Sr2Al2O5 (C2/m) by r2SCAN+D3(BJ)-ATM => calculated band gap Eg 4.80 eV
Cs2SrMnI2Br4 (I4/mmm) by TASK => magnetization M 0.50 μB per atom
6H-SiC (P63mc), +0.5% biaxial strain in the (10-10) plane by LC-ωPBE => calculated minimum direct band gap 9.163 eV; vs measured: unstrained SiC (3C, F-43m): smallest direct gap = 5.8 eV (X5v-X1c critical point transition, assigned with band calculation, reflectivity)
Ti2WRh (P4/mmm) by PBEsol => bulk resistivity at room temperature 14.4 μΩ·cm
LuZnPO (R-3m) by LDA => mean atomic volume 15.0 Å3/atom
NiIn4Cu2 (I4/mmm) by vdW-DF-cx => DOS within ~0.2 eV of EF 0.323 states/eV per atom
TaPt2Cu (I4/mmm) by EAM (force field) (remark: doubtful: it relaxed to a cell whose proportions differ from the given one's by over 8%; without LO-TO splitting) => highest-frequency Γ mode without LO–TO splitting 212 1/cm
HgZn3S4 (P3m1) by PBEsol => formation enthalpy -0.64 eV per atom
Cs2CoClF5 (I4mm) by PBEsol (remark: doubtful: the cell and its end members may not have kept one structure) => mixing energy relative to Cs2CoF6 and Cs2CoCl6 in the Fm-3m structure 23.54 meV atom⁻¹
Sn2Bi2S5 (Cm) by N12 => formation enthalpy -0.32 eV per atom
Mg4SeTe3 (I-42m), -0.8% biaxial strain in the (001) plane by LDA => calculated minimum direct band gap 2.223 eV
Rb2K2AuICl2 (P2/m) by LDA (remark: doubtful: it includes the strain energy of another functional's geometry) => formation enthalpy -1.45 eV per atom
Mo2IrSi3 (P4/mmm), +2% biaxial strain in the (110) plane by PET-OMat-S (machine-learned potential) => lowest ω_opt(Γ) (< 0 if imaginary) -31.63 1/cm
WC-type zirconium monotelluride by HSE06 => mean atomic volume 23.7 Å3/atom; vs measured: volume = 23.68 Å³/atom (diffraction)
RbBaBO3 (C2/m) by r2SCAN+D3(BJ) => mean atomic volume 16.3 Å3/atom
Rb2Cs2OBr2 (I4/mmm) by MACE-MPA-0 (machine-learned potential) => mean atomic volume 41.5 Å3/atom